LAK gives Ru$_3$Ni [Pmmm] a density of states within about 0.2 eV of the Fermi level of 1.135 states/eV per atom and a mean Fermi velocity of 4.016 10⁵ m/s. GFN1-xTB (tight binding) predicts that ordered Ta$_{0.25}$Nb$_{0.75}$Se$_2$ [P2/m] (+1% (100) biaxial strain) has a calculated band gap of 0.00 eV. PBEsol gives cubic SrTiO$_3$ [Pm$\bar{3}$m] (+2.4% (001) biaxial strain) (remark: without LO-TO splitting) a top optical phonon of 534 cm⁻¹. Experiment gives unstrained SrTiO3 (cubic perovskite, Pm-3m) a highest zone-centre phonon of 546 cm⁻¹ (earlier experimental reports). PBEsol predicts that Cr$_2$Te$_3$ [R$\bar{3}$] has a net moment of 0.03 μB per atom. In the lab, Cr2Te3 (P-31c) shows a net moment of 0.8 μB/atom (from magnetisation measurements). r2SCAN gives TaN [P63/mmc] a density of 14.99 g/cm³, a mean distance to the nearest neighbour of 2.235 Å, a lattice constant a of 2.907 Å, a lattice constant c of 5.901 Å and a mean distance from the Ta site to its 6 nearest neighbours of 2.235 Å. As measured, TaN (P63/mmc) has a = 3.048, c = 4.918 Å (diffraction). As measured, TaN (hexagonal) has a density of 13.7 g/cm³ (298 K). PBEsol predicts that Hf$_2$TiCN$_2$ [I4/mmm] has a density of states within about 0.2 eV of the Fermi level of 0.270 states/eV per atom, a Drude plasma energy (mean over directions) of 6.290 eV, a Drude plasma energy (in the basal plane) of 7.239 eV, a Drude plasma energy (along c) of 3.724 eV, a resistivity times mean free path, ρλ (mean over directions) of 10.07 10⁻¹⁶ Ω m² and a resistivity times mean free path, ρλ (in the basal plane) of 7.892 10⁻¹⁶ Ω m². PBEsol predicts that w-BN has an energy of formation of -1.37 eV per atom. Measurements on BN (P63mc) find a formation enthalpy of -263.2 kJ/mol (powder, 298.15 K, fluorine bomb calorimetry). PBEsol predicts that LuYGa$_2$O$_6$ [Imm2] has a calculated smallest direct gap of 3.763 eV. PBEsol gives CrFeB8 [P2/m] (+2.4% biaxial strain in the (001) plane) a calculated band gap of 0.00 eV. SevenNet-0 (machine-learned potential) predicts that Co3NiSiGe [Pm] has an energy of formation of -0.37 eV per atom. PBE gives LiCrAsCl [P3m1] a density of 3.889 g/cm³, a mean distance to the nearest neighbour of 2.568 Å, a lattice constant a of 3.596 Å, a lattice constant c of 6.455 Å and a mean distance from the Cl site to its 6 nearest neighbours of 2.687 Å. PBEsol gives LaVO$_3$ [Pnma] (+0.5% (001) biaxial strain) a density of states within about 0.4 eV of the Fermi level of 0.492 states/eV per atom, a spin polarisation near the Fermi level of 96.35 % and a largest spin moment on one atom of 1.718 μB. In the lab, unstrained LaVO3 (distorted perovskite, Pnma) shows an ordered moment of 1.3 μB (for V, neutron scattering). vdW-DF predicts that NaReO$_4$ [I4$_1$/amd] has a hole mass (harmonic mean over directions) of 3.008 m_e, an elastic constant C11 of 41.77 GPa, an elastic constant C12 of 8.26 GPa, an elastic constant C13 of 31.14 GPa and an elastic constant C33 of 47.69 GPa. r2SCAN gives Hf2WMo3N6 [P3m1] (-0.75% biaxial strain in the (0001) plane) a density of states within about 0.4 eV of the Fermi level of 0.337 states/eV per atom, an energy relative to the unstrained cell of 2.230 meV/atom and a mean in-plane stress, positive in tension of -4.529 GPa. PBE gives In$_3$PAsBi [Pm] a lattice constant a of 7.776 Å, a lattice constant b of 4.455 Å, a lattice constant c of 11.00 Å, a density of 5.747 g/cm³, a mean distance to the nearest neighbour of 2.681 Å and a β of the conventional cell of 90.34 °. r²SCAN+D3(BJ) predicts that WMoS2Se2 [P-6m2] (-0.5% uniaxial strain along [1-100]) has an energy relative to the unstrained cell of 0.348 meV/atom and a uniaxial stress, positive in tension of -1.054 GPa.